magnesium cadmium sulfide (MgCd3S4) (Amm2) (-4.5% axial strain in the [001] direction) was studied in DFT-LDA, where its calculated energy band gap equals 1.13 eV. A 2D sheet of molybdenum ditelluride (MoTe2) (+1.2% uniaxial strain along the shortest lattice vector) was studied in GGA-PBE, where its IP equals 4.82 eV. Within r2SCAN+D3(BJ), AlAuNI (R3m) is found to have a calculated energy band gap of 0.00 eV. Within GGA-PBEsol, a 2D sheet of tungsten molybdenum sulfide (W2MoS6) is found to have an effective mass of electrons of 0.39 m_e. Cs2HgSe2 (Pbam) was studied in GGA-PBEsol, where its lattice parameter a equals 8.205 Å, its b-axis length equals 10.29 Å, its unit-cell edge length c equals 4.727 Å, its mass per unit volume equals 5.198 g/cm³ and its nearest-neighbor distance averaged over all atoms equals 2.929 Å. Measurements on it find a = 8.185, b = 10.33, c = 4.711 Å (100 K, diffraction, on the paper's own axes). Within PET-OMat-S (machine-learned potential), sodium tantalum niobium oxide (Na2TaNbO6) (P4/mmm) is found to have an average volume per atom of 12.7 Å3/atom. Sc2CuO3S (P-6m2) was studied in GGA-PBEsol, where its average volume per atom equals 14.3 Å3/atom. AgS4I (I41/a) was studied in GGA-PBEsol, where its average volume per atom equals 26.4 Å3/atom. Within PBE+D3(BJ), LiGaGe (P63mc) (+1% biaxial strain in the (0001) plane) (remark: doubtful) is found to have a D(E) averaged from about 0.2 eV below to about 0.2 eV above EF of 0.092 states/eV per atom. Within GGA-PBEsol, SnHfSi2O8 (I-4) is found to have an average volume per atom of 9.7 Å3/atom. hafnium zirconium nitride (HfZrN2) (P4/mmm) was studied in RPBE, where its D(E) averaged from about 0.4 eV below to about 0.4 eV above EF equals 0.312 states/eV per atom. Within PBE+D3(BJ), hafnium zirconium titanium sulfide (Hf2ZrTiS8) (P2/m) (+1.5% axial strain in the [010] direction) is found to have a longest center-to-vertex distance in the Zr coordination polyhedron of 2.557 Å and an average Poisson strain of -0.258 %.